First-principles data

Calculations on monoclinic Pd3S2Sb2 [C2/m] with r²SCAN yield a cell volume per atom of 20.3 Å3/atom.
Calculations on triclinic La11O26V4 [P-1] with r²SCAN yield a cell volume per atom of 16.0 Å3/atom.
Calculations on orthorhombic NbSe5 [Cmcm] with r²SCAN+rVV10 yield a cell volume per atom of 24.9 Å3/atom.
Calculations on cubic CaLa12Ni6 [Im-3] with r²SCAN yield a cell volume per atom of 29.6 Å3/atom.
Calculations on monoclinic Hf4N8Sc3 [C2/m] with r²SCAN+rVV10 yield a cell volume per atom of 12.0 Å3/atom.
With r²SCAN, we obtain for trigonal O6PdSrTe [P312] a cell volume per atom of 14.1 Å3/atom.
Calculations on VSb3C8N8H20F24 [P1] with r²SCAN+rVV10 yield a cell volume per atom of 10.4 Å3/atom.
With HSE, we obtain for zinc blende CdS a cell volume per atom of 25.5 Å3/atom. When it is measured, the volume is 24.81 Å³/atom (diffraction).